{"compound": "Ba2UMnO6", "space_group": "Fm-3m", "method": "r2SCAN", "largest spin moment on one atom [μB]": 4.287}
{"compound": "rock-salt USb", "method": "optPBE-vdW", "largest spin moment on one atom [μB]": 2.387, "lab value": "ordered moment = 2.8 μB (for U)"}
{"compound": "Cs2CuMnCl6", "space_group": "I4/mmm, No. 139", "method": "LDA+U", "largest spin moment on one atom [μB]": 4.339}
{"compound": "Rb2CaNiF6", "space_group": "Fm-3m, No. 225", "method": "r2SCAN", "largest spin moment on one atom [μB]": 1.765}